Simulation summary

We ran PBE+rVV10L on 2H-SnS2 (P-3m1, No. 164) (-2% uniaxial deformation along [11-20]) and found that its cell volume per atom is 23.4 Å^3/atom. We ran vdW-DF-cx on Ru4Ge3Sn (R3) (+2.4% biaxial strain in the (0001) plane) and found that its cell volume per atom is 15.7 Å^3/atom. When Ga3P2As (P3m1, No. 156) is calculated with DFT-PBE, the cell volume per atom is 21.8 Å^3/atom. We ran DFT (r2SCAN) on MgVAsO6 (Cm) and found that its cell volume per atom is 12.2 Å^3/atom. When Hg5S2Se3 (I-4m2) is calculated with Stillinger-Weber (force field), the cell volume per atom is 26.9 Å^3/atom. We ran r²SCAN+rVV10 on ordered SrCl0.4Br1.6 (P4/n, No. 85) and found that its cell volume per atom is 30.3 Å^3/atom. We ran GFN1-xTB (tight binding) on Si2Ge5C (P3m1, No. 156) and found that its cell volume per atom is 20.9 Å^3/atom. When Be3ZnS2Te2 (R3m, No. 160) is calculated with DFT (r2SCAN), the cell volume per atom is 19.8 Å^3/atom. We ran MACE-MPA-0 (machine-learned potential) on FePt2Ni (P4/mmm, No. 123) (+2% biaxial strain parallel to (110)) and found that its cell volume per atom is 14.1 Å^3/atom. When CrAl4B10 (P6/mmm, No. 191) is calculated with DFT-PBE, the cell volume per atom is 8.4 Å^3/atom. When AlLuO3 (P-3m1, No. 164) is calculated with MACE-MPA-0 (machine-learned potential), the cell volume per atom is 10.9 Å^3/atom. When HfWO4 (P21) is calculated with DFT (r2SCAN), the cell volume per atom is 10.9 Å^3/atom. We ran PBE+U on SrCeO3 (P3m1, No. 156) (-1.5% biaxial strain parallel to (0001)) and found that its cell volume per atom is 15.5 Å^3/atom. When WC-type NbN (at a pressure of 9 GPa) is calculated with DFT (r2SCAN), the cell volume per atom is 10.6 Å^3/atom. Measurements on NbN (P-6m2) at ambient pressure find a volume of 10.44 Å³/atom (diffraction). We ran PET-MAD-S 1.6 (machine-learned potential) on Y2CdO4 (I4/mmm, No. 139) (at a pressure of 4 GPa) and found that its cell volume per atom is 13.4 Å^3/atom. When InSbSTe2 (R3m, No. 160) is calculated with DFT (LDA), the cell volume per atom is 27.2 Å^3/atom. We ran PET-OMat-S+D3(BJ) (machine-learned potential) on ordered Ga1.5Al0.5O3 (Cm, No. 8) (-2% uniaxial deformation along [010]) and found that its cell volume per atom is 10.3 Å^3/atom. We ran DFT (LDA) on MgSe (P63mc, No. 186) and found that its cell volume per atom is 26.0 Å^3/atom. When Cs4V2S5 (Cm, No. 8) is calculated with DFT-PBEsol, the cell volume per atom is 39.8 Å^3/atom. When ordered Hg0.5Zn0.5Te (P3m1, No. 156) (P3m1 ordering, 33% unlike pairs) is calculated with PET-MAD-S 1.6+D3(BJ) (machine-learned potential), the cell volume per atom is 31.3 Å^3/atom. When LaCuOS (P4/nmm, No. 129) is calculated with PBE+D3(BJ), the cell volume per atom is 16.6 Å^3/atom. Experimentally, it has a volume of 17.00 Å³/atom (diffraction). We ran r²SCAN+D3(BJ) on PtSeTe (P3m1) (P3m1 order with 75% unlike pairs) and found that its cell volume per atom is 22.4 Å^3/atom. We ran DFT (LDA) on hexagonal LaCl3 (P63/m, No. 176) and found that its cell volume per atom is 24.8 Å^3/atom. We ran DFT-PBE on B2 TiRu (Pm-3m) (+3% uniaxial strain along [001]) and found that its cell volume per atom is 14.8 Å^3/atom. Experiment gives unstrained TiRu (Pm-3m) a volume of 14.42 Å³/atom (diffraction).